Simulation summary

r2SCAN+D3(BJ) run on ScB3N4 (No. 44), in the unit cell of AlB3N4 finished: density of states N(E) averaged over approximately EF ± 0.2 eV = 0.111 states/eV per atom
GGA-PBE run on MgAg3 (No. 65) finished: minimum optical phonon frequency ω_min at the Γ point (imaginary modes negative) = 44.47 cm⁻¹
PBE0 run on SnSi2Ge3 (I-4m2), -1.5% biaxial strain in the (001) plane finished: theoretical lowest direct bandgap = 1.481 eV
GGA-PBEsol run on In2GaAlO6 (No. 146) finished: cell parameter a = 5.232 Å, cell length c = 13.75 Å, mass density = 6.454 g/cm^3, average distance from each atom to its closest neighbor = 1.976 Å, minimum distance from Al to its nearest neighbors = 1.930 Å, longest Al–X distance (X = first-shell neighbor) = 1.967 Å
HSE06@PBE run on Sr2SnZrO6 (No. 38), pressure: 4 GPa finished: theoretical lowest direct bandgap = 4.688 eV
TPSS run on TiSi (Cmmm), started as Amm2 finished: density of states N(E) averaged over approximately EF ± 0.2 eV = 0.531 states/eV per atom
HSE run on WMo2S6, sheet, +2.4% biaxial strain in its plane finished: ionization potential = 6.17 eV
PW91 run on Ba3ZrTi2O9 (No. 35), pressure: 7.5 GPa finished: volume = 13.3 Å³ per atom
r2SCAN+rVV10 run on CdSnS2 (No. 160), uniaxially strained by +1.5% along [1-100] finished: volume = 27.2 Å³ per atom
DFT-LDA run on NbWSe4 (No. 187) (remark: without LO-TO splitting) finished: maximum zone-center phonon frequency (no LO-TO splitting) = 313 cm⁻¹
PBE+D3 run on Ge2CO2 (I-4m2), -3% biaxial strain in the (001) plane, other dimensions held finished: strain energy Es = 23.66 meV/atom, average in-plane stress (tensile positive) = -10.76 GPa
DFT-LDA run on PdIrGe (No. 194) finished: volume = 14.1 Å³ per atom
r²SCAN run on ZrRuGe2Si2 (No. 5) (remark: doubtful) finished: density of states N(E) averaged over approximately EF ± 0.2 eV = 0.198 states/eV per atom
PBE+D3 run on 1T-SnSSe, (0001) biaxial strain, ε = +1.6% finished: theoretical lowest direct bandgap = 0.451 eV
GW (G0W0 from PBE) run on SiS2 (P21/c) finished: theoretical lowest direct bandgap = 4.522 eV
GGA-PBEsol run on stishovite (SiO2) finished: minimum optical phonon frequency ω_min at the Γ point (imaginary modes negative) = 216.7 cm⁻¹, mean electronic dielectric constant ε∞ = 3.466, directionally averaged long-wavelength refractive index = 1.862, ne − no = 0.045 [observed: refractive index 1.8 (stishovite, at 589 nm, mineral, anisotropic), size of the birefringence 0.027 (stishovite, at 589 nm); SiO2 (amorphous): electronic permittivity 2.1]
revTPSS run on WMoN2 (Pmm2), +2% uniaxial strain along [100] finished: mean Fermi speed = 5.247 10⁵ m/s
GFN1-xTB (tight binding) run on MoSSe, free-standing 2D crystal, ε_biax = -2% in plane finished: minimum optical phonon frequency ω_min at the Γ point (imaginary modes negative) = 179.6 cm⁻¹
BLYP run on HgMgS2 (No. 156) finished: volume = 26.8 Å³ per atom
r2SCAN+rVV10 run on SrAl2ZrO6 (No. 123) finished: reciprocal of the direction-averaged inverse hole effective mass = 1.612 m_e
PBE+D3 run on In2GaAlSb4 (No. 8) (remark: without LO-TO splitting) finished: maximum zone-center phonon frequency (no LO-TO splitting) = 306 cm⁻¹
PBE0@PBE run on TaO2F (No. 123) finished: theoretical lowest direct bandgap = 5.068 eV [observed: TaO2F (perovskite-type with empty A site, Pm-3m): band gap 4.1 eV (powder, diffuse reflectance)]
GGA-PBE run on Ca3Ni4As4 (I-43m) finished: cell parameter a = 7.365 Å
GGA-PBE run on RuNi (P3m1) finished: magnetic moment = 0.07 Bohr magnetons per atom